Calculated properties

PET-OMat-S (machine-learned potential) predicts that orthorhombic ScInAlGaN4 (space group Imma, #74) ((010)-plane biaxial strain: +1.6%) has a volume per atom of 10.9 Å³/atom.
WC gives hexagonal lanthanum sulfide La8S (space group P-62m, #189) (remark: doubtful: it includes the strain energy of another functional's geometry) an E_form of -0.40 eV/atom.
PBE predicts that In2AlAs2Sb (space group Imm2) (-1.2% biaxial strain in the (010) plane) has an E_strained − E_unstrained of 2.689 meV/atom and an average in-plane stress (tensile positive) of -1.215 GPa.
PBEsol gives hexagonal ZrSiC2 (space group P6_3mc, #186) a density ρ of 4.515 g cm⁻³, a mean nearest-neighbour distance of 1.950 Å, a lattice parameter along the a axis of 3.354 Å, a lattice constant c of 10.82 Å and a Zr-site bond length averaged over the 4 nearest neighbours of 2.134 Å.
PBE+D3(BJ) predicts that rhombohedral RbIF2 (space group R-3m, #166) has a direction-averaged hole mass m_h (harmonic mean) of 2.197 m₀.
PET-OMAD-S+D3(BJ) (machine-learned potential) gives hexagonal indium monotelluride (InTe) (space group P6_3/mmc, #194) ((0001)-plane biaxial strain: -1.2%) (remark: without LO-TO splitting) a highest phonon wavenumber at q = 0 (without LO–TO splitting) of 213 cm-1.
r²SCAN gives trigonal Mg4WSiO8 (space group P3m1, #156) (same cell size and shape as Mg4GeSiO8) a mean nearest-neighbour distance of 1.834 Å and a W-site bond length averaged over the 4 nearest neighbours of 1.918 Å.
r²SCAN predicts that monoclinic In2Al8P5Sb5 (space group Cm, #8) (+1.5% uniaxial deformation along [010]) has a m_e* of 0.41 m₀.
PBE predicts that orthorhombic GeSiO4 (space group Cmmm, #65) (+2% uniaxial deformation along [010]) has a theoretical direct band gap of 2.536 eV.
LDA gives Sr2ZrPbO6 (space group P4/mmm) a theoretical direct band gap of 0.788 eV.
PBE gives tetragonal intermetallic Ti2Ru4NiAl3 (space group P4mm, #99) (remark: doubtful: the k-mesh, or the interpolation on it, may be too coarse) an average DOS within approximately ±0.2 eV of the Fermi level of 0.461 states/eV per atom.
SevenNet-0 (machine-learned potential) predicts that cubic intermetallic IrCu2Ti (space group F-43m, #216) (remark: without LO-TO splitting) has a highest phonon wavenumber at q = 0 (without LO–TO splitting) of 184 cm-1.
PBE predicts that PtNi5 (space group Pmmm) has a lattice parameter along the a axis of 2.601 Å, a unit cell dimension b of 3.537 Å, a lattice constant c of 7.703 Å, a density ρ of 11.45 g cm⁻³ and a mean nearest-neighbour distance of 2.474 Å.
r²SCAN gives tetragonal intermetallic CoCu2Al (space group P4mm, #99) a magnetic moment of 0.20 μB per atom.
PBE predicts that trigonal Ge2Pb3C3Sn2 (space group P3m1, #156) has a density ρ of 7.643 g cm⁻³, a mean nearest-neighbour distance of 2.362 Å, a lattice parameter along the a axis of 3.545 Å, a lattice constant c of 20.77 Å and an average distance from the Pb site to the atoms in its nearest-neighbour shell of 2.407 Å.
PBE gives an isolated sheet of nickel niobium selenide NiNbSe4 (remark: doubtful: it includes the strain energy of another functional's geometry) an E_form of -0.45 eV/atom.
SevenNet-0 (machine-learned potential) predicts that trigonal titanium chromium tantalum carbide TiCr2Ta3C6 (space group P3, #143) has an E_form of -0.04 eV/atom.
SCAN predicts that rhombohedral hafnium zirconium carbide Hf3Zr2C5 (space group R-3m, #166) (+2% uniaxial deformation along [0001]) has a theoretical energy band gap of 0.00 eV.
r²SCAN gives TaMn2 (space group P63/mmc) (+1.6% biaxial strain in the (0001) plane) a lowest zone-centre optic mode frequency (negative when imaginary) of 61.87 cm-1.
LDA gives trigonal In2NSb (space group P3m1, #156) a volume per atom of 23.1 Å³/atom.
PBEsol predicts that orthorhombic intermetallic WTaAg2 (space group Imm2, #44) (pressure: 3 GPa) has an average DOS within approximately ±0.2 eV of the Fermi level of 0.947 states/eV per atom and a ⟨v_F⟩ of 2.753 10⁵ m/s.
r2SCAN+D3(BJ) predicts that rhombohedral LiICl2 (space group R-3m, #166) has a theoretical direct band gap of 2.230 eV.
PET-MAD-S 1.6 (machine-learned potential) gives BAlN2 (space group P3m1) (remark: without LO-TO splitting) a highest phonon wavenumber at q = 0 (without LO–TO splitting) of 1201 cm-1.
PET-OMat-S (machine-learned potential) predicts that cubic intermetallic Co5Zn8 (space group I-43m, #217) has a G_Hill of 43.26 GPa, an E_Hill of 116.1 GPa, a C11 of 173.7 GPa, a C12 of 97.02 GPa and a C44 of 46.88 GPa.
GLLB-SC gives trigonal WMoS2Se2 (space group P3m1, #156) (ε_biax = +1% in the (0001) plane, all other strains zero) (remark: doubtful: the k-points may have missed a band edge, or a crossing of bands) a theoretical energy band gap of 1.16 eV. As measured, WMoS2Se2 (alloy, P63/mmc) has an optical gap of 1.74 eV (nanostructure, UV-Vis absorbance).
PBE+U predicts that orthorhombic MnFe3Sb8O16 (space group C222, #21) has a magnetic moment of 0.04 μB per atom.
PBEsol predicts that orthorhombic intermetallic Fe2CoPt (space group Pmmm, #47) has a magnetic moment of 1.81 μB per atom.
r²SCAN predicts that orthorhombic lead manganese platinum oxide PbMnPtO4 (space group Pbam, #55) has a largest local spin magnetic moment μ_spin of 4.490 Bohr magnetons.
PBE predicts that hexagonal Sc4GeAlC2 (space group P-6m2, #187) (+3% uniaxial deformation along [0001]) has a volume per atom of 17.6 Å³/atom.
r²SCAN predicts that cubic potassium bismuthide (+1% uniaxial deformation along [110]) (remark: without LO-TO splitting) has a highest phonon wavenumber at q = 0 (without LO–TO splitting) of 113 cm-1.
MACE-MPA-0 (machine-learned potential) gives an isolated sheet of gallium(II) sulfide (GaS) an average two-dimensional elastic modulus E_2D of 81.04 N/m.
PBEsol gives YTaO4 (space group Cmmm) a volume per atom of 13.1 Å³/atom. In the lab, YTaO4 (P2/c) shows a volume of 12.21 Å³/atom (diffraction).